First-principles data

Within HSE06, Ge4SeTe3 (Cm) (-3.6% biaxial strain in the (001) plane) is found to have a volume of 26.3 Å³/atom.
Zn2PdCu3Ca (No. 42) was studied in r²SCAN, where its volume equals 15.1 Å³/atom.
Within r²SCAN, GaTaHfC (No. 164) is found to have a formation energy of -0.74 eV/atom.
SnCaS3 (No. 221) (at 12 GPa) was studied in vdW-DF-cx, where its calculated band gap equals 0.00 eV. Measurements on SnCaS3 (orthorhombic, Pnma) find a band gap of 1.72 eV (film).
Within HSE06, Ag3Na3As2 (No. 166) (on the lattice of Na3Ag3Sb2) is found to have a mean distance to the nearest neighbour of 2.885 Å and a mean distance from the As site to its 3 nearest neighbours of 2.596 Å.
Ni9Pt2Co (No. 123) (+0.8% uniaxial strain along [100]) was studied in PBEsol, where its density of states within about 0.4 eV of the Fermi level equals 1.450 states/eV per atom, its spin polarisation near the Fermi level equals -56.79 %, its largest spin moment on one atom equals 1.793 μB, its energy relative to the unstrained cell equals 0.361 meV/atom and its uniaxial stress, positive in tension equals 1.381 GPa.
Within r²SCAN, InAlCo2O8 (No. 2) is found to have a formation energy of -1.46 eV/atom.
ordered GaP0.6As0.4 (No. 5) was studied in HSE06, where its calculated band gap equals 2.18 eV. Experimentally, GaP0.6As0.4 (alloy, F-43m) has a band gap of 2.1 eV (300 K).
In3HfTi12 (No. 44) (at 6 GPa) was studied in PBEsol, where its volume equals 16.8 Å³/atom.
Ga6InP7 (No. 146) was studied in PBEsol, where its volume equals 20.8 Å³/atom.
Ni4Zr2HfGe4 (No. 71) (-1% uniaxial strain along [100]) was studied in PBEsol+DMFT, where its largest lasting moment of a d shell in the paramagnet equals 0.058 μB, its largest instantaneous moment of a d shell equals 1.000 μB and its mass enhancement of the quasiparticles equals 1.198.
Within PBEsol, scheelite-type potassium tetraoxotechnetate(VII) (+1.6% biaxial strain in the (001) plane, other dimensions held) is found to have an energy relative to the unstrained cell of 0.656 meV/atom and a mean in-plane stress, positive in tension of 0.732 GPa.
Within r²SCAN+D3(BJ), InAl5P6 (C222) (-2.25% biaxial strain in the (001) plane) is found to have a calculated band gap of 1.73 eV.
Within r²SCAN, MoP2 (Cmc21) (+1.5% uniaxial strain along [100], other dimensions held) is found to have a density of states within about 0.2 eV of the Fermi level of 0.170 states/eV per atom, an energy relative to the unstrained cell of 3.183 meV/atom and a uniaxial stress, positive in tension of 4.555 GPa.
Within r²SCAN, In2AlMnSr (No. 123) (remark: not the ground state; doubtful; without LO-TO splitting) is found to have a highest zone-center phonon frequency of 419 cm-1.
Within r²SCAN-L, RhCaN (No. 131) is found to have a density of states within about 0.2 eV of the Fermi level of 0.467 states/eV per atom.
barium zinc tungstate (No. 225) was studied in r²SCAN, where its median energy of the optical transitions equals 8.430 eV.
Within r²SCAN, In2AgAu3 (No. 156) is found to have a density of states within about 0.2 eV of the Fermi level of 0.303 states/eV per atom.
Within LAK, FeRuTiHf (No. 99) is found to have a density of states within about 0.2 eV of the Fermi level of 0.183 states/eV per atom.
YPt2B2C (I4/mmm) was studied in PET-OMat-S (machine-learned potential), where its formation energy equals -0.66 eV/atom.
Within PET-OMat-S+D3(BJ) (machine-learned potential), ScLiK2Br6 (No. 87) is found to have a volume of 28.8 Å³/atom.
Within SOGGA11, ZnCu2GeSTe3 (No. 38) (at 1.5 GPa) (remark: doubtful: it relaxed to a cell whose proportions differ from the given one's by over 8%) is found to have a calculated band gap of 0.00 eV.
Within rev-vdW-DF2, Sc2Zn2S2Se3 (No. 164) is found to have a mean electron effective mass of 0.45 m_e.
Within mBEEF, VZrSi2O7 (No. 5) (spins alternating (110) planes) is found to have a net magnetic moment of 0.00 μB/atom.
Within PET-OMat-S (machine-learned potential), AlZnNd (No. 189) is found to have a bulk modulus of 64 GPa.
Within PBEsol, NiCaSi3 (No. 65) (remark: without LO-TO splitting) is found to have a highest zone-center phonon frequency of 467 cm-1.
KInP2S7 (C2) (at 0.5 GPa) was studied in r²SCAN, where its volume equals 25.0 Å³/atom. In the lab, KInP2S7 (C2) at ambient pressure shows a volume of 24.74 Å³/atom (diffraction).
Na3NO3Se (No. 161) (on the lattice of Ag3NO3Se) was studied in PBEsol (remark: doubtful), where its hole mass (harmonic mean over directions) equals 5.813 m_e.
Within rSCAN, ordered Ga0.5Al0.5Se (No. 140) is found to have a volume of 23.6 Å³/atom.
Within rev-vdW-DF2, Ge5S3Se6Te (No. 156) is found to have a formation energy of -0.16 eV/atom.
ordered CdS0.5Se0.5 (No. 156) (+3.38% shear strain between [11-20] and [1-100]) was studied in mBJ, where its calculated band gap equals 2.02 eV.
Within LDA, C3H4I2O2 (No. 14) (at 1 GPa) is found to have a hole mass (harmonic mean over directions) of 1.962 m_e.